crystal; space group; case; method; remark; result; measured
W3VS8; No. 25; +0.8% uniaxial deformation along [100]; PBE+D3(BJ); -; "electronic density of states near the Fermi level (within about 0.4 eV) 0.235 states/eV per atom; strain energy E_s 0.716 meV/atom; uniaxial stress (tension positive) 1.761 GPa"; -
Ba2CaTi3O9; No. 38; biaxial ε_∥ = -1.5%, (001) plane; PBEsol; -; electron band mass 0.74 m_0; -
ordered GeS0.5Se0.5; No. 31; -; LDA; -; calculated energy band gap 0.7 eV; GeS0.5Se0.5 (alloy, Pnma): band gap 1.28 eV (optical absorption)
AuGeN; No. 186; -; MS2; -; electronic density of states near the Fermi level (within about 0.2 eV) 0.194 states/eV per atom; -
ordered W0.25Mo0.75O2; No. 25; -; r2SCAN+rVV10; -; "density 7.353 g/cc; average distance from each atom to its closest neighbor 2.028 Å; length of lattice vector a 2.814 Å; cell length b 9.876 Å; cell parameter along the c axis 4.874 Å; average O-site bond length (3 nearest neighbors) 2.032 Å"; -
In5PAs3Sb; No. 160; -; r2SCAN; -; lowest zone-centre optic mode frequency (negative when imaginary) 29.04 cm⁻¹; -
Hf3Si3As8; Imm2; -; PW91; -; electronic density of states near the Fermi level (within about 0.4 eV) 0.376 states/eV per atom; -
LuSbAs; No. 5; -; PBEsol; -; heat of formation -0.8 eV atom⁻¹; -
NiO; -; 2D sheet, uniaxial strain ε_yy = -0.8%, y in-plane and ⊥ shortest lattice vector; PBE; -; work function 4.9 eV; -
Ga2SiTe; P3m1; +2% biaxial strain in the (0001) plane, other dimensions held; PBE+D3(BJ); -; "average distance from each atom to its closest neighbor 2.519 Å; distance from tellurium to the closest atom in its first coordination shell 2.760 Å; longest Te bond length in the first coordination shell 2.879 Å"; -
Cd2ZnSe3; No. 156; -; PBEsol; -; "shear modulus (VRH average) 18.13 GPa; aggregate Young's modulus Y (VRH) 49.05 GPa; elastic stiffness coefficient c11 82.09 GPa; elastic stiffness coefficient c12 41.33 GPa; elastic stiffness coefficient c13 39.12 GPa"; -
β-quartz SiO2; -; -; PET-MAD-S 1.6+D3(BJ) (machine-learned potential); without LO-TO splitting; highest-frequency Γ mode without LO–TO splitting 1159 cm⁻¹; SiO2 (rutile (stishovite), P42/mnm): highest zone-centre phonon 967 cm⁻¹ (Raman scattering)